First-principles data

LDA gives ordered W0.75Mo0.25Se2 (Pmm2, No. 25) (-0.8% [100] uniaxial strain) a calculated E_gap of 0.94 eV.
PBEsol predicts that AlB2-type scandium diboride (-1.5% [1-100] uniaxial strain) has a D(E) averaged from about 0.2 eV below to about 0.2 eV above EF of 0.308 states/eV per atom, a Fermi velocity averaged over the Fermi surface of 6.091 10⁵ m/s, an energy relative to the unstrained structure of 3.869 meV atom⁻¹ and a uniaxial tensile stress (negative in compression) of -7.794 GPa.
r2SCAN gives ScTaO4 (Cmc21) (-1.2% uniaxial strain along [100]) a longest Sc bond length in the first coordination shell of 2.505 Å and a mean transverse strain ε_trans of 0.537 %.
PBEsol predicts that Y2CdS4 thiospinel (remark: doubtful) has an εs of 14.3.
HSE06 predicts that a sheet of InS has an EA of 4.28 eV.
r2SCAN gives B2 TiAu (Pm-3m, No. 221) (remark: doubtful: it includes the strain energy of another functional's geometry) a formation enthalpy of -0.32 eV atom⁻¹.
PBEsol gives AlIn3PSb3 (R3m) (on the lattice of AlIn3AsSb3) an elastic constant C44 of 19.27 GPa, a ν (Hill average) of 0.271, a polycrystalline longitudinal sound velocity of 3.824 km/s, a transverse wave speed cT in a polycrystalline solid of 2.145 km/s and a θD from the mean sound velocity of 225.1 K.
r2SCAN gives Pd2Se3S (Pc) (at 2 GPa) a D(E) averaged from about 0.4 eV below to about 0.4 eV above EF of 0.541 states/eV per atom.
PBE+D3(BJ) gives ordered ScTe0.5Se0.5 (P3m1, No. 156) (biaxially strained by -0.8% in the (0001) plane) an out-of-plane strain ε⊥ for the (0001) orientation of 0.657 %.
vdW-DF-cx predicts that Pd2Ir2GeSi3 (Pm) has a D(E) averaged from about 0.2 eV below to about 0.2 eV above EF of 0.240 states/eV per atom.
PBE+U predicts that K2Mn2O3 (P21/c) has a formation enthalpy of -1.77 eV atom⁻¹.
PBEsol predicts that Al2 Ru1 (I4/mmm, No. 139) (uniaxial ε_[100] = -1.5%, ε⊥ = 0) has an energy relative to the unstrained structure of 3.180 meV atom⁻¹ and a uniaxial tensile stress (negative in compression) of -4.948 GPa.
PBE0 gives Cs1 F6 Rb1 Sn1 (P3m1, No. 156) (fixed CsRbTiF6 cell) a calculated E_gap of 8.59 eV.
PBEsol gives zircon-type scandium phosphate a mean atomic volume of 10.5 Å³/atom. In experiments on ScPO4 (I41/amd), the volume is 10.50 Å³/atom (diffraction).
PBEsol predicts that copper aluminum ditelluride (P3m1, No. 156) has a theoretical density of 5.307 g/cm³, an avg. NN distance rNN of 2.551 Å, a cell parameter a of 4.234 Å, a lattice parameter c of 6.967 Å and an average nearest-neighbor distance at the 4-coordinate Cu site of 2.542 Å. As measured, CuAlTe2 (chalcopyrite, I-42d) has a density of 5.5 g/cm³.
PBEsol predicts that As1 Cu4 Ga1 O8 (I-4m2, No. 119) has a mean atomic volume of 11.0 Å³/atom.